Calculations on triclinic Mg4SbAs7 [P1, No. 1] with WC yield a formation enthalpy of -0.20 eV/atom.
Calculations on triclinic iodine trichloride [P-1, No. 2] (at p = 6 GPa) with r²SCAN+D3(BJ) (remark: without LO-TO splitting) yield a highest Γ-point phonon frequency of 367 cm-1.
Calculations on tetragonal ZnPd2Mg [P4/mmm, No. 123] with HSE12s yield a N(E) within ~0.2 eV of EF of 0.216 states/eV per atom and an average electron speed at the Fermi level of 10.46 10⁵ m/s.
Calculations on tetragonal ZnNbTiHf [P4mm, No. 99] with mBEEF yield a N(E) within ~0.2 eV of EF of 1.110 states/eV per atom and an average electron speed at the Fermi level of 3.301 10⁵ m/s.
With hybrid DFT (HSE06), we obtain for tetragonal Zn3Pt2Rh [P4/mmm, No. 123] a calculated electronic band gap of 0.00 eV.
With DFT (r2SCAN), we obtain for BaCaMg [Imma] an atomic volume of 43.0 Å³/atom.
With DFT (LDA), we obtain for rhombohedral strontium monosilicide [R-3m, No. 166] (in the unit cell of SrAl) a N(E) within ~0.2 eV of EF of 0.665 states/eV per atom and an average electron speed at the Fermi level of 4.941 10⁵ m/s.
With vdW-DF2, we obtain for monoclinic lead chloride [P2_1/m, No. 11] (biaxial ε∥ = +0.5%, (100) plane) an atomic volume of 32.3 Å³/atom. When unstrained PbCl2 (Pnma) is measured, the volume is 25.91 Å³/atom (diffraction).
Calculations on tetragonal TiBaLi2O4 [I-42m, No. 121] with BEEF-vdW yield a calculated Eg^dir of 4.624 eV.
With DFT (PBEsol), we obtain for cubic TaInF6 [Fm-3m, No. 225] a directional harmonic mean hole mass ⟨1/mh*⟩⁻¹ of 1.027 mₑ, an isotropic shear modulus μ (Hill approximation) of 3.39 GPa, a Hill Young's modulus EH of 9.50 GPa, an elastic tensor component C11 of 34.11 GPa and an elastic tensor component C12 of 6.68 GPa.
Calculations on orthorhombic Sn2Au [Pnnm, No. 58] with BEEF-vdW (remark: doubtful: it relaxed to a cell whose proportions differ from the given one's by over 8%) yield a N(E) within ~0.2 eV of EF of 0.384 states/eV per atom.
Calculations on rhombohedral SnCdRbKCl6 [R3, No. 146] with hybrid DFT (HSE06) yield a calculated electronic band gap of 3.09 eV.
Calculations on TiHfCr4 [F-43m] with PBEsol+DMFT yield a maximum long-time d-shell magnetic moment in the paramagnetic phase of 0.141 μB, a maximum short-time (τ = 0) d-shell moment of 2.014 μB and a m*/m_band of 1.227.
With DFT (PBEsol), we obtain for orthorhombic PtRu2 [Immm, No. 71] an atomic volume of 13.9 Å³/atom.
Calculations on HfCo3Zn2 [P4/mmm] (on the lattice of VCo3Zn2) with DFT (r2SCAN) yield a softest optical mode frequency at q = 0 (negative if unstable) of 114.8 cm-1.
With DFT (r2SCAN), we obtain for monoclinic AuRh3Ta2 [Pm, No. 6] a N(E) within ~0.4 eV of EF of 0.612 states/eV per atom, a largest normal-mode wavenumber at the simulation cell's Brillouin-zone center of 236.9 cm-1 and a ΔE_mix vs. Cmcm TaRh2 and Cmcm TaAu2 of -11.65 meV atom⁻¹.
With rMGGAC, we obtain for monoclinic Na2H2SSe [Pm, No. 6] (remark: doubtful) a CBM effective mass of 0.68 mₑ.
Calculations on Mg2Nb2S7 [C2/m] with hybrid DFT (HSE06) yield a formation enthalpy of -1.02 eV/atom.
Calculations on CuAlSnS4 [I-4] with hybrid DFT (HSE06) yield a softest optical mode frequency at q = 0 (negative if unstable) of 87.76 cm-1.
With r²SCAN+D3(BJ), we obtain for ZrWS4 [Cm] an atomic volume of 19.8 Å³/atom.
Calculations on A15 IrMo3 (at p = 2.5 GPa) with SCAN yield a calculated electronic band gap of 0.00 eV. Measurements on IrMo3 (Pm-3n) at ambient pressure find a band gap of 0 eV (a metal, no gap).
With hybrid DFT (HSE06), we obtain for tetragonal Zn4Au2Pt3Rh3 [I4/mmm, No. 139] an atomic volume of 14.5 Å³/atom.
Calculations on rhombohedral SiCl3 [R-3, No. 148] (at p = 6 GPa) with rVV10 yield an atomic volume of 21.9 Å³/atom.
With DFT (PBEsol), we obtain for triclinic SnCoCl2F4 [P-1, No. 2] a magnetic moment per atom of 0.38 Bohr magnetons per atom.